| compound | symmetry | system | theory | remark | average volume per atom [Å³/atom] | measured |
|---|---|---|---|---|---|---|
| TlCs2Cl5 | I4mm, No. 107 | -1.5% uniaxial strain along [110] | LDA | - | 31.9 | unstrained TlCs2Cl5 (Pnma): volume 32.49 Å³/atom (diffraction) |
| Al2W5C3 | R-3m, No. 166 | - | HSE12s | - | 12.6 | - |
| SnPtTi | P63/mmc, No. 194 | - | MS-B86bl | - | 17.4 | SnPtTi (F-43m): volume 19.48 Å³/atom (diffraction) |
| PdCu3Co12 | P-6m2, No. 187 | - | MACE-MPA-0 (machine-learned potential) | - | 11.4 | - |
| RhBa3C3N3 | P63/m, No. 176 | at 6 GPa | GGA-PBEsol | - | 19.1 | - |
| NbBaB4 | P6/mmm, No. 191 | - | GGA-PBEsol | - | 11.6 | - |
| B7N2P2As3 | Cm, No. 8 | - | r2SCAN+rVV10 | - | 10.7 | - |
| Sn4S5Se2Te | P3m1, No. 156 | -0.75% uniaxial strain along [11-20] | rev-vdW-DF2 | - | 24.8 | - |
| CdAs2S4 | R-3m, No. 166 | - | HSE06+D3 | - | 20.3 | - |
| Mn3N2 | I4/mmm, No. 139 | -1% biaxial strain in the (001) plane | GGA-PBEsol | not the ground state | 9.2 | - |
| beta-RuTa | - | - | LDA | - | 15.2 | volume 16.19 Å³/atom (diffraction) |
| PbZr2C MAX phase | - | - | r²SCAN | - | 18.7 | - |
| Ta2TiYO8 | P2, No. 3 | - | SevenNet-0 (machine-learned potential) | - | 12.4 | - |
| Ni3Co3Fe | P63/m, No. 176 | -3.6% biaxial strain in the (0001) plane | MACE-MPA-0 (machine-learned potential) | - | 10.5 | - |
| NaCdF3 | R3c | +2% uniaxial strain along [11-20] | GGA-PBEsol | - | 14.5 | - |
| Sr3V2Se7 | I4/mmm | - | PET-OMat-S (machine-learned potential) | - | 25.8 | - |
| Al6Si5 | R-3c, No. 167 | -1% uniaxial strain along [0001] | LDA | - | 18.6 | - |
| Nb3Co8Zn | P3m1 | - | HISS | doubtful: it relaxed to a cell whose proportions differ from the given one's by over 8% | 13.6 | - |
| Rh2MnS4 | Fd-3m, No. 227 | - | r²SCAN | - | 17.9 | - |
| Pb7SiC4 | P3m1, No. 156 | - | SCAN | - | 24.5 | - |
| Co2La2Ge | R-3m, No. 166 | - | r2SCAN+rVV10 | - | 23.8 | - |
| Cu7In | Fm-3m | - | MS1 | - | 12.5 | - |
| Hf4CO | Pmm2, No. 25 | - | MACE-MPA-0 (machine-learned potential) | - | 15.8 | - |
| Al6W2Ti | C222, No. 21 | at 6 GPa | GGA-PBEsol | - | 14.9 | - |
| Cs6OTe2 | P-3m1 | at 0.5 GPa | HSE06 | - | 42.1 | - |
| ordered Y2Si2.5Ge0.5 | C2/m, No. 12 | -1% uniaxial strain along [001] | MACE-MPA-0 (machine-learned potential) | - | 20.3 | - |
| TaCo4Ga3 | I4/mmm | - | PET-OMat-S (machine-learned potential) | - | 12.6 | - |
| AlFe2 | P-3m1, No. 164 | - | GGA-PBEsol | - | 11.8 | - |
| Rh8HfZn3 | P3m1, No. 156 | - | GGA-PBEsol | - | 15.0 | - |
| tetragonal WCoSr2O6 | - | - | SevenNet-l3i5 (machine-learned potential) | - | 12.9 | WCoSr2O6 (P21/c): volume 12.39 Å³/atom (diffraction) |
| Ba2SrCaS4 | P2/m | - | GGA-PBEsol | - | 28.0 | - |
| RhScSi | Pnma, No. 62 | - | r2SCAN+SOC | - | 15.9 | - |